Computed values

crystal  space group  case  measured  functional  remark  result
Zr6GaSn  No. 187  ε_biax = -1% in the (0001) plane  -  PET-OMat-S (machine-learned potential)  -  volume 21.3 Å³/atom
Zr2N2O  No. 6  -  -  DFT (r2SCAN)  doubtful: it includes the strain energy of another functional's geometry  formation energy -2.33 eV/atom
Sn3Ge3N8  R-3m  +0.75% biaxial strain in the (0001) plane  -  DFT (PBEsol)  -  energy relative to the unstrained cell 1.727 meV/atom; mean in-plane stress, positive in tension 3.373 GPa
WMoSSe3  P3m1  +1% biaxial strain in the (0001) plane  -  CHGNet 0.3.0+D3(BJ) (machine-learned potential)  -  energy relative to the unstrained cell 2.520 meV/atom; mean in-plane stress, positive in tension 2.249 GPa
TiTaO4  R-3m  -  -  DFT (PBEsol)  -  formation energy -2.77 eV/atom
Ag9InAuBi  No. 156  -  -  DFT (r2SCAN)  doubtful  density of states within about 0.4 eV of the Fermi level 0.255 states/eV per atom
PbTiBr6  -  two-dimensional crystal, uniaxial strain ε_xx = +1.6%, x ∥ shortest lattice vector  -  GLLB-SC  -  hole mass (harmonic mean over directions) 1.184 m_e
2H-molybdenum ditelluride  -  ε_biax = +2% in the (0001) plane  unstrained MoTe2 (P63/mmc): highest zone-centre phonon 290 cm⁻¹ (micro-Raman)  rVV10  without LO-TO splitting  highest zone-center phonon frequency 267 cm-1
SrCaO2  P4/mmm  -  -  GW (G₀W₀@PBE)  -  calculated band gap 5.34 eV
TiCoAgAl  No. 99  -  -  SCAN  -  volume 14.0 Å³/atom
CdHgS2  No. 160  -  -  HSE06@PBE  -  calculated band gap 0.97 eV
NbMoSe3Te  No. 156  -  -  rev-vdW-DF2  -  volume 22.4 Å³/atom
SnHfS4  No. 65  -  -  DFT (PBEsol)  -  formation energy -0.88 eV/atom
CsLaCl4  No. 166  -  -  DFT (PBEsol)  -  volume 32.5 Å³/atom
Heusler LiAg2Sn  -  -  volume 17.90 Å³/atom (293 K, diffraction)  DFT (PBE)  -  volume 18.7 Å³/atom
LuGaPAs  No. 25  -  -  PBE0@PBE  -  calculated band gap 1.58 eV
ZrCoBi  F-43m  +4.5% biaxial strain in the (110) plane  -  DFT (r2SCAN)  -  volume 20.8 Å³/atom
hexavanadium tridecaoxide (V6O13)  No. 12  -  volume 11.49 Å³/atom (diffraction)  DFT (PBE)  -  volume 11.6 Å³/atom
BiTiO3  No. 160  -  -  DFT (PBE)  doubtful: it includes the strain energy of another functional's geometry  formation energy -1.96 eV/atom
Ge3Cl8  No. 14  -0.8% axial strain in the [010] direction  -  rev-vdW-DF2  -  hole mass (harmonic mean over directions) 1.414 m_e; energy relative to the unstrained cell 0.198 meV/atom; uniaxial stress, positive in tension -0.311 GPa
WMoS3Se  No. 8  ε_biax = -0.75% in the (100) plane  -  DFT (PBE)  -  calculated band gap 0.92 eV
NiAs-type nickel bismuthide  -  +2% axial strain in the [0001] direction  -  DFT (r2SCAN)  -  volume 19.3 Å³/atom
nickel niobate (NiNb2O6)  No. 2  -  -  DFT (r2SCAN)  -  net magnetic moment 0.22 μB/atom
InGaNSb  No. 156  same cell size and shape as InAlNSb  -  DFT (PBEsol)  -  density of states within about 0.2 eV of the Fermi level 0.213 states/eV per atom